Computed values

We ran revPBE+D3 on hexagonal tantalum disilicide and found that its unit-cell edge length a is 4.713 Å and its c-axis lattice parameter is 6.510 Å. Experiment gives TaSi2 (P6422) a = 4.77, c = 6.55 Å (C40).
We ran PBE+D3 on GaInO3 II and found that its unit-cell edge length a is 3.346 Å and its c-axis lattice parameter is 12.139 Å. Measurements on it find a = 3.31, c = 12.039 Å (database record of J. Inorg. Nucl. Chem. 30).
We ran r2SCAN+rVV10 on zinc-blende cadmium sulphide and found that its unit-cell edge length a is 5.851 Å. Experiment gives it a = 5.811 Å (zincblende, 300 K).
When titanium silicocarbide in #194 is calculated with SCAN, the unit-cell edge length a is 3.060 Å and the c-axis lattice parameter is 17.654 Å. In experiments on Ti3SiC2 (P63/mmc), a = 3.07, c = 17.67 Å.
We ran MS2 on B2 IrAl in Pm-3m and found that its unit-cell edge length a is 2.985 Å. Experiment gives IrAl (Pm-3m) a = 2.988 Å (B2, Ir-rich, nominal 49 at.% Al, ingot alloy, XRD).
We ran optB88-vdW on strontium indate in #62 and found that its unit-cell edge length a is 9.903 Å, its unit-cell edge length b is 3.306 Å and its c-axis lattice parameter is 11.599 Å. Experiment gives it a = 9.809, b = 3.265, c = 11.449 Å (diffraction, on the paper's own axes).
We ran r2SCAN meta-GGA on Cs2AgBiCl6 double perovskite in Fm-3m and found that its unit-cell edge length a is 10.818 Å. Measurements on it find a = 10.777 Å (double perovskite).
When Mn3Sn in P63/mmc is calculated with optB86b-vdW, the unit-cell edge length a is 5.444 Å and the c-axis lattice parameter is 4.337 Å. In experiments on Mn3Sn (P63/mmc), a = 5.676, c = 4.531 Å (Powder XRD of crushed crystals).